First-principles data

crystal; symmetry; case; functional; remark; result; observed
WMoS3Te; P3m1; -1.5% biaxial strain in the (0001) plane; PBE+D3(BJ); -; me* 0.52 m_0; -
vanadium aluminum carbide MAX phase; P63/mmc; -; DFT (PBEsol); doubtful: it includes the strain energy of another functional's geometry; heat of formation -0.5 eV atom⁻¹; formation enthalpy -188.3 kJ/mol (298 K, from measured equilibrium temperature)
AgMg2GaS4; Pmn21; -; SevenNet-l3i5 (machine-learned potential); -; lowest q = 0 optical phonon frequency ν_opt (minus sign if imaginary) 39.76 cm⁻¹; -
CaMnBi2; P4/nmm; -; DFT (r2SCAN); not the ground state; "density of states within about 0.2 eV of the Fermi energy 0.526 states/eV per atom; spin polarization near the Fermi level -24.68 %; largest local spin magnetic moment μ_spin 4.139 μB"; ordered moment 3.73 μB (for Mn, 10 K, neutron powder diffraction)
RbAg2I3; Cmcm; -; SevenNet-0 (machine-learned potential); -; compression modulus 8 GPa; -
MnCoNi6; R-3m; at 16 GPa; MEAM (force field); -; volume per atom 10 Å³ per atom; -
ordered Hf0.25Zr0.25Ti0.5O2; Pmm2; -; DFT (PBE); -; me* 0.72 m_0; -
HfSiP2Br2; Pm; at 0.5 GPa; SCAN; -; calculated smallest direct gap 0.984 eV; -
CaPbZr2O6; P4/mmm; -; DFT (PBE); -; "unit-cell edge length a 4.160 angstrom; c 8.329 angstrom; mass density 6.058 g/cm3; mean nearest-neighbour distance 2.241 angstrom"; -
SrCd3F8; Pm-3m; under 2 GPa pressure; DFT (PBEsol); -; volume per atom 14 Å³ per atom; -
cuprostibite (dicopper antimonide); -; under uniaxial strain of -1% in the [110] direction; vdW-DF2; -; volume per atom 19 Å³ per atom; unstrained Cu2Sb (P4/nmm): volume 16.28 Å³/atom (diffraction)
Sn3CdO4; P4mm; on the lattice of Sn3MgO4; PBE0@PBE; -; calculated band-gap energy 1.5 eV; -
NbSSe; P-6m2; P-6m2 order with 5% unlike pairs; GFN1-xTB (tight binding); -; "density of states within about 0.4 eV of the Fermi energy 1.035 states/eV per atom; energy relative to the P3m1 ordering 26.72 meV/atom"; -
ScNbSi2; Pmn21; +2.4% equibiaxial strain in (010), other strain components zero; PET-MAD-S 1.6 (machine-learned potential); -; "E_strain 18.35 meV/atom; mean in-plane stress σ∥ (positive = tensile) 7.042 GPa"; -
spinel MgTi2O4; -; +2% isotropic strain within the (001) plane; DFT (LDA); -; "density of states within about 0.4 eV of the Fermi energy 0.605 states/eV per atom; largest local spin magnetic moment μ_spin 0.000 μB"; -
HfTiSe2Te2; P3m1; -1% biaxial strain in the (0001) plane; r2SCAN+D3(BJ); -; volume per atom 26 Å³ per atom; -
BaCaMgTeO6; F-43m; -; SevenNet-0 (machine-learned potential); -; lowest q = 0 optical phonon frequency ν_opt (minus sign if imaginary) -152.6 cm⁻¹; -
ordered Hf2.5Ti0.5CN2; P-3m1; -; DFT (PBE); -; volume per atom 12 Å³ per atom; -
CIPSe; -; two-dimensional crystal, uniaxial ε = -2% along the shortest lattice translation; DFT (PBEsol); doubtful: the cell may not be fully relaxed; conduction band minimum below the vacuum level 4.4 eV; -
AgHgFeF6; P-31c; -; PBE+U; -; volume per atom 15 Å³ per atom; -
GeSi7C8; R3m; -; PET-OMat-S (machine-learned potential); -; lowest q = 0 optical phonon frequency ν_opt (minus sign if imaginary) 96.29 cm⁻¹; -
ordered In0.25Al0.75P0.5As0.5; I212121; -; GFN1-xTB (tight binding); -; energy relative to the Pmm2 ordering -19.96 meV/atom; -
CoNi3Si4; R3; uniaxially strained by +2% along [0001], zero transverse strain; rev-vdW-DF2; -; density of states within about 0.2 eV of the Fermi energy 0.305 states/eV per atom; -
RuPdGe; P4/nmm; +1.5% isotropic strain within the (001) plane; DFT (PBE); -; volume per atom 16 Å³ per atom; -
TlGaPAs; P3m1; uniaxially strained by +2% along [0001], zero transverse strain; DFT (PBEsol); doubtful; density of states within about 0.2 eV of the Fermi energy 0.053 states/eV per atom; -
GeSiO4; Cmmm; -; DFT (PBEsol); -; "lowest q = 0 optical phonon frequency ν_opt (minus sign if imaginary) 181.5 cm⁻¹; mean high-frequency relative permittivity 3.886"; -
MgZn4S5; R3m; +3% biaxial strain in the (0001) plane, other dimensions held; PET-OMAD-S (machine-learned potential); -; "E_strain 17.65 meV/atom; mean in-plane stress σ∥ (positive = tensile) 4.451 GPa"; -
magnesium germanium phosphide; Pna21; -; PET-OMat-S+D3(BJ) (machine-learned potential); -; volume per atom 22 Å³ per atom; -
Fe2V2O7; Fdd2; -; DFT (r2SCAN); -; calculated lowest unoccupied minus highest occupied band energy on the Brillouin-zone sampling grid (can exceed the band gap, 0 if smaller than 0.1 eV) 0.16 eV; -
PdPtGe; Amm2; sheared by +1.8% between the [010] and [001] axes; DFT (PBEsol); -; "mean nearest-neighbour distance 2.501 angstrom; shortest bond length from Pd to its first coordination sphere 2.434 angstrom; distance from palladium to the furthest atom in its first coordination sphere 2.911 angstrom"; -
ordered In0.25Ga0.625Al0.125P; P3m1; uniaxially strained by +3% along [1-100], zero transverse strain; PBEsol+D3; -; calculated smallest direct gap 0.475 eV; -
spinel zinc chromite; -; +2.4% equibiaxial strain in (001), other strain components zero; LDA+U; "not the ground state; doubtful: it includes the strain energy of another functional's geometry"; E_strain 20.18 meV/atom; -